Calculated properties

compound	space group	case	functional	remark	result	measured
C	-	2D form, +3% uniaxial strain along a shortest lattice vector	r²SCAN	-	energy relative to the unstrained cell 24.33 meV/atom; uniaxial stress, positive in tension 9.985 N/m	-
Cd₁₀SSe₉	Cm	-	optB88-vdW	doubtful: it includes the strain energy of another functional's geometry	formation energy -0.62 eV per atom	-
scheelite-type YCrO₄	-	-	GGA-PBE	-	lattice constant a 5.040 Å; lattice constant c 11.34 Å; density 4.724 g/cm³; mean distance to the nearest neighbour 1.826 Å; shortest distance from Y to its first shell of neighbours 2.350 Å; longest distance from Y to its first shell of neighbours 2.417 Å	a = 5, c = 11.259 Å (synchrotron powder XRD)
Na₂Ba₂H₃F₃	P4̄m2	at 6 GPa	PBEsol+D3(BJ)	-	calculated smallest direct gap 3.587 eV	-
Pd₅AlI₂	-	2D form, -0.75% uniaxial strain in its plane, at right angles to a shortest lattice vector	GGA-PBEsol	-	lowest optical phonon at the zone centre (negative if imaginary) 59.15 cm⁻¹	-
RuNi	R3̄m	+2% biaxial strain in the (0001) plane	LAK	-	density of states within about 0.2 eV of the Fermi level 1.210 states/eV per atom; mean Fermi velocity 4.103 10⁵ m/s; energy relative to the unstrained cell 15.91 meV/atom; mean in-plane stress, positive in tension 9.260 GPa	-
MnNi₂Zn	Pmmm	+1.5% shear strain between [010] and [100]	r²SCAN+rVV10	-	magnetic moment 1.18 μB per atom	-
Ni₃Sn₂Sb₂	C2/m	+2.25% shear strain between [010] and [100]	GGA-PBEsol	-	mean distance to the nearest neighbour 2.570 Å; shortest distance from Ni to its first shell of neighbours 2.523 Å; longest distance from Ni to its first shell of neighbours 2.773 Å	-
Si₃GeO₈	C2	-	optB88-vdW	-	calculated band gap 4.37 eV	-
Sr₂TiSnO₆	I4/m	-	r²SCAN	-	calculated smallest direct gap 3.289 eV	-
Mn₂FeO₃	P3̄m1	-	GGA-PBE	-	magnetic moment 0.00 μB per atom	-
Sn₄S₂Se₃Te₃	P3m1	-	r²SCAN+D3(BJ)	-	volume 27.6 Å³ per atom	-
zinc-blende CdTe	F-43m	-1% biaxial strain in the (111) plane	r²SCAN	-	energy relative to the unstrained cell 1.854 meV/atom; mean in-plane stress, positive in tension -0.733 GPa	-
MoSTe	R3m	-	PET-OMat-S (machine-learned potential)	doubtful: it includes the strain energy of another functional's geometry	formation energy -0.51 eV per atom	-
YScSi₂O₇	C2	+0.8% biaxial strain in the (100) plane	GGA-PBEsol	-	hole mass (harmonic mean over directions) 2.672 m_e; energy relative to the unstrained cell 0.859 meV/atom; mean in-plane stress, positive in tension 1.580 GPa	-
GaBPSb	P3m1	+1.6% biaxial strain in the (10-10) plane	LDA	without LO-TO splitting	highest zone-center phonon 653 cm⁻¹	-
YGaO3	C2/m	-	MACE-MPA-0 (machine-learned potential)	-	formation energy -2.73 eV per atom	-
CuCo5S8	F-43m	+0.5% biaxial strain in the (111) plane	GGA-PBEsol	-	density of states within about 0.4 eV of the Fermi level 0.560 states/eV per atom; energy relative to the unstrained cell 0.389 meV/atom; mean in-plane stress, positive in tension 0.952 GPa	-
SnF₂Br₂	Cmmm	on the lattice of TiF2Br2	PBE+D3(BJ)	doubtful	hole mass (harmonic mean over directions) 2.008 m_e	-
Cu5ZnO6	Amm2	-	MACE-MPA-0 (machine-learned potential)	-	lowest optical phonon at the zone centre (negative if imaginary) 40.17 cm⁻¹	-
tetragonal BaTiO₃	P4mm	-2.4% biaxial strain in the (001) plane	GGA-PBE	-	lattice constant a 3.900 Å; lattice constant c 4.488 Å; density 5.671 g/cm³; mean distance to the nearest neighbour 2.066 Å; shortest distance from O to its first shell of neighbours 1.799 Å; longest distance from O to its first shell of neighbours 1.973 Å	unstrained BaTiO3 (P4mm): density = 6.02 g/cm³ (300 K); unstrained BaTiO3 (tetragonal perovskite, P4mm): a = 3.99, c = 4.03 Å (298 K, diffraction)
zircon-type BTaO₄	-	-	AM05	-	calculated band gap 3.47 eV	-
AlCl3	C2/m	-	r²SCAN+D3(BJ)	-	calculated band gap 5.81 eV	-
W₂Se₃Te	-	2D form, +2.25% uniaxial strain in its plane, at right angles to a shortest lattice vector, other dimensions held	GGA-PBE	doubtful: the k-points may have missed a band edge, or a crossing of bands	electron effective mass 0.35 electron masses	-